Computed values

## ordered W0.5Mo0.5Te2 (#8), ultrathin sheet, 2-layer stack
HSEsol results
computed lowest direct band-gap energy E_dir: 1.385 eV

## RbF, (001)-oriented slab, approximately 11 Å thick, with K on the outermost Rb sites
r²SCAN results
computed lowest direct band-gap energy E_dir: 6.130 eV

## ordered Mg0.5Zn0.5Te (11-20) surface (#160), film thickness 8.8 Å
HSE06@PBE results
computed lowest direct band-gap energy E_dir: 2.861 eV

## matlockite-type BaFI (P4/nmm), (100) surface, 9.2 Å film
GGA-PBEsol results
computed lowest direct band-gap energy E_dir: 3.742 eV

## CaTiO2Te (11-20) surface (#156), film thickness 3.7 Å
r²SCAN results
computed lowest direct band-gap energy E_dir: 1.956 eV

## GeSiN2O (100) surface (#4), film thickness 4.8 Å
revPBE results
computed lowest direct band-gap energy E_dir: 2.844 eV

## ordered Sn0.5Ge0.5S0.5Se0.5 (#26)
GGA-PBE results
computed lowest direct band-gap energy E_dir: 0.783 eV

## SiGe (C2/m), (100) surface, 11.9 Å film, hydrogen-capped
PBE0@PBE results
computed lowest direct band-gap energy E_dir: 2.237 eV

## CdZn2S3 (I-4m2), (100) surface, 5.9 Å film
GGA-PBE results
computed lowest direct band-gap energy E_dir: 1.958 eV

## Tl2O (#166), ultrathin sheet, 4-layer stack
PBE+D3(BJ) results
computed lowest direct band-gap energy E_dir: 0.837 eV

## Ga3PAsSb (11-20) surface (#156), film thickness 8.1 Å
PBEsol+D3 results
computed lowest direct band-gap energy E_dir: 1.281 eV

## ordered CsO3Br0.5Cl0.5 (#8)
HSE06@PBE results
computed lowest direct band-gap energy E_dir: 5.614 eV

## RbO3Br (11-20) surface (#160), film thickness 9.2 Å
PBE0@PBE results
computed lowest direct band-gap energy E_dir: 6.581 eV

## CdGa4As4S (R3m)
r²SCAN results
computed lowest direct band-gap energy E_dir: 0.855 eV

## hexagonal Na3Sb (P63/mmc)
GGA-PBEsol results
computed lowest direct band-gap energy E_dir: 0.442 eV
observed: band gap = 1.1 eV (hexagonal, n-type photocathode)

## zinc-blende AlP (F-43m), (110) surface, 7.7 Å film
GGA-PBE results
computed lowest direct band-gap energy E_dir: 1.792 eV
observed: bulk AlP (F-43m): smallest direct gap = 3.6 eV (298 K, at zone centre)

## Pb5SSe4 (Immm), (010) surface, 6.2 Å film
GGA-PBE results
computed lowest direct band-gap energy E_dir: 1.293 eV

## Mg2ZnO3 (#71)
HSE06@PBE results
computed lowest direct band-gap energy E_dir: 4.932 eV

## ordered Sn0.25Si0.75 (110) surface (#12), 7.7 Å slab, dangling bonds saturated with H
PBE0@PBE results
computed lowest direct band-gap energy E_dir: 3.597 eV

## wurtzite MgSe (11-20) surface (#186), film thickness 10.5 Å
HSE06@PBE results
computed lowest direct band-gap energy E_dir: 3.745 eV
observed: bulk MgSe (zinc blende, F-43m): band gap = 4.05 eV (300 K)

## ordered Mg0.25Zn0.75O (010) surface (#8), film thickness 8.1 Å
PBE+D3 results
computed lowest direct band-gap energy E_dir: 1.739 eV
observed: Mg0.25Zn0.75O (alloy, P63mc): band gap = 3.83 eV (film, optical absorption)

## MgZn2Te3 (100) surface (#44), film thickness 4.4 Å
HSE06@PBE results
computed lowest direct band-gap energy E_dir: 3.375 eV

## ordered Ga0.4Al0.6Sb (#5)
r²SCAN results
computed lowest direct band-gap energy E_dir: 1.435 eV

## ordered Hg0.25Zn0.75S (#156)
HSE06@PBE results
computed lowest direct band-gap energy E_dir: 1.923 eV